First-principles data

Q: What does PBEsol give for Rb2MnPbS4 (space group I-42m) (remark: not the ground state; doubtful: it relaxed to a cell whose proportions differ from the given one's by over 8%)?
A: The cell volume per atom is 27.2 Å3/atom.

Q: What does LDA give for CsLiZnSe2 (space group I-4m2)?
A: The compression modulus is 35 GPa.

Q: What does PBEsol give for Mg4SnS3Se2 (space group Imm2)?
A: The calculated minimum direct band gap is 1.313 eV.

Q: What does r²SCAN give for Cu5S2SeTe2 (space group R3m)?
A: The DOS near E_F (about ±0.2 eV) is 0.740 states/eV per atom.

Task: estimate the HSE03 result for Ga3As2Sb (space group Cmc2_1).
Answer: calculated bandgap energy 0.68 eV

Task: estimate the PBEsol result for ordered Mg0.75Zn0.25O (space group P4/mmm) (-1.5% uniaxial strain along [100]).
Answer: strain energy per atom 2.109 meV/atom and uniaxial tensile stress (negative in compression) -4.399 GPa

Q: What does PBEsol give for ScAlSi (space group Cmcm)?
A: The longitudinal wave velocity of the polycrystalline aggregate is 7.814 km s⁻¹, the transverse sound velocity v_t of the polycrystalline aggregate is 4.707 km s⁻¹ and the θ_D from elastic constants is 603.9 K.

Task: estimate the rVV10 result for Bi2OSe2 (space group C2/m) (on the lattice of Bi2OS2) (remark: without LO-TO splitting).
Answer: ω_max(Γ) 502 cm⁻¹

Q: What does r²SCAN give for Fe7Al2 (space group P-3m1) (at 3 GPa)?
A: The net magnetic moment μ is 1.89 Bohr magnetons per atom.

Q: What does HSE06 give for HgZn3S2Se2 (space group Pm) (+3% uniaxial strain along [100])?
A: The lowest zone-center optical phonon frequency (negative if imaginary) is 36.31 cm⁻¹.

Task: estimate the HISS result for InGa3AlSb5 (space group R3m) (+2% biaxial strain in the (0001) plane, other dimensions held).
Answer: calculated minimum direct band gap 0.644 eV, strain energy per atom 10.08 meV/atom and average in-plane normal stress (+ tensile, − compressive) 2.614 GPa

Task: estimate the r²SCAN result for Ta2WSi6 (space group C222).
Answer: ρ_calc 9.382 g/cm3, ⟨d_NN⟩ 2.547 angstrom, lattice parameter a 4.708 angstrom, unit-cell parameter b 8.239 angstrom, length of lattice vector c 6.518 angstrom and average Ta-site bond length (10 nearest neighbors) 2.676 angstrom

Task: estimate the r²SCAN result for Ba2CaO3 (space group C2/c) (+3.6% shear strain between [001] and [010]).
Answer: calculated minimum direct band gap 3.715 eV

Task: estimate the PBEsol result for RbCsSc2S4 (space group P-6m2) (remark: without LO-TO splitting).
Answer: ω_max(Γ) 359 cm⁻¹

Q: What does optB88-vdW give for CaMnS2O8 (space group C2/m)?
A: The net magnetic moment μ is 0.42 Bohr magnetons per atom.

Task: estimate the HSE06 result for HgAl2 (space group Fm-3m).
Answer: cell volume per atom 20.3 Å3/atom

Q: What does PBEsol give for Zn2AgGa (space group P4/mmm) (remark: without LO-TO splitting)?
A: The ω_max(Γ) is 166 cm⁻¹.

Task: estimate the PBEsol result for Ba2Sr2Ti2Se7S (space group P1).
Answer: longitudinal wave velocity of the polycrystalline aggregate 3.243 km s⁻¹, transverse sound velocity v_t of the polycrystalline aggregate 1.658 km s⁻¹ and θ_D from elastic constants 180.9 K

Task: estimate the r²SCAN result for Ca3CuAl3Sn2 (space group P-62m).
Answer: ρ_calc 4.087 g/cm3, ⟨d_NN⟩ 2.855 angstrom, lattice parameter a 7.266 angstrom, length of lattice vector c 4.463 angstrom and average Cu-site bond length (9 nearest neighbors) 2.819 angstrom

Q: What does PBEsol+DMFT give for TiFeCoSi (space group F-43m)?
A: The calculated bandgap energy is 0.00 eV.

Q: What does PBEsol give for RuRhNiAl3 (space group P4mm)?
A: The lowest zone-center optical phonon frequency (negative if imaginary) is 121.9 cm⁻¹, the ab-plane electron-phonon resistivity at room temperature is 8.535 uOhm cm, the phonon-limited resistivity along the c axis at room temperature is 8.304 uOhm cm, the e-ph coupling constant is 0.158 and the mean free path of electrons at room temperature is 24.85 nm.

Q: What does PBEsol give for TiPdP (space group P-62m)?
A: The lowest zone-center optical phonon frequency (negative if imaginary) is 122.1 cm⁻¹, the ab-plane electron-phonon resistivity at room temperature is 131.3 uOhm cm, the phonon-limited resistivity along the c axis at room temperature is 102.8 uOhm cm, the e-ph coupling constant is 0.732 and the mean free path of electrons at room temperature is 1.667 nm.

Q: What does PBEsol give for Pb3O4 (space group Pbam)?
A: The cell volume per atom is 16.6 Å3/atom.
Measurements on Pb3O4 (P42/mbc) find a volume of 18.20 Å³/atom (293 K, diffraction).

Q: What does HSE06 give for CaLa2Ir (space group R3m) (at 4 GPa)?
A: The DOS near E_F (about ±0.2 eV) is 0.975 states/eV per atom and the mean magnitude of the group velocity on the Fermi surface is 3.320 10⁵ m/s.